r2SCAN predicts that an ultrathin sheet of ordered W$_{0.5}$Mo$_{0.5}$Te$_{2}$ (biaxial in-plane strain ε = -1.6%) has an E$_{vac}$ − E$_{CBM}$ of 3.63 eV. PET-OMat-S (machine-learned potential) predicts that monoclinic CuCrHfSe$_{4}$ [P2/m, No. 10] (uniaxial [001] strain of -1%) has a cell volume per atom of 20.7 A^3/atom. PBE gives orthorhombic TbMnHgIn$_{3}$ [Cmcm, No. 63] a unit-cell edge length a of 4.572 Å, a unit cell dimension b of 17.01 Å and a cell parameter along the c axis of 7.176 Å. PBE gives Au5Bi [R32] a cell volume per atom of 20.0 A^3/atom. TPSS gives cubic NaLaZr$_{2}$O$_{6}$ [Fm$\bar{3}$m, No. 225] (remark: doubtful) a hole conductivity effective mass (directional harmonic mean) of 1.466 m_0. PBE0 gives InGaN2 [P3m1] (on the lattice of InAlN2) a calculated direct gap E$_{g}$,dir of 2.277 eV. Measurements on In0.5Ga0.5N (alloy, wurtzite, P63mc) find a band gap of 1.75 eV (film, 295 K, optical absorption). LDA gives nitratine (NaNO3) [R-3c] (+1.5% shear strain between [0001] and [11-20]) an E$_{strain}$ of 0.204 meV/atom and a shearing stress of 0.307 GPa. PBE predicts that tetragonal ordered GaTe$_{0.5}$S$_{0.5}$ [P4/mmm, No. 123] (at a pressure of 1 GPa) has a calculated band gap of 0.00 eV. MACE-MPA-0 (machine-learned potential) gives rhombohedral LiAgBrI [R3m, No. 160] a ΔE$_{f}$ of -0.92 eV atom⁻¹. HSE06@PBE gives tetragonal ordered Ba$_{0.5}$Sr$_{0.5}$HfO$_{3}$ [I$\bar{4}$2m, No. 121] a calculated direct gap E$_{g}$,dir of 5.616 eV. PBE predicts that trigonal PdTeSe [P3m1, No. 156] (-1.5% (0001) biaxial strain) (remark: doubtful) has a Fermi velocity averaged over the Fermi surface of 6.113 10⁵ m/s. MACE-MPA-0 (machine-learned potential) predicts that rhombohedral Hf$_{2}$SiO [R$\bar{3}$m, No. 166] (remark: doubtful: it relaxed to a cell whose proportions differ from the given one's by over 8%) has a bulk modulus B$_{0}$ of 136 GPa. HSEsol predicts that an ultrathin sheet of AsSbSeTe$_{2}$ (lattice parameters set to ScSbSeTe$_{2}$ values) (remark: doubtful: the step to a band edge, which was taken from another method's bands, may not hold here) has a calculated direct gap E$_{g}$,dir of 0.914 eV. PBEsol predicts that orthorhombic ordered Hf$_{0.25}$Zr$_{0.25}$Ti$_{0.5}$O$_{2}$ [Imm2, No. 44] has a hole conductivity effective mass (directional harmonic mean) of 2.142 m_0. PBEsol predicts that monoclinic ordered Ge$_{0.25}$Si$_{0.75}$C [Cm, No. 8] (+2% equibiaxial strain in (001), other strain components zero) has a calculated band gap of 0.00 eV. PBEsol predicts that cubic K$_{2}$AuBiI$_{6}$ [Fm$\bar{3}$m, No. 225] (lattice parameters set to K$_{2}$AgBiI$_{6}$ values) has a calculated band gap of 0.00 eV.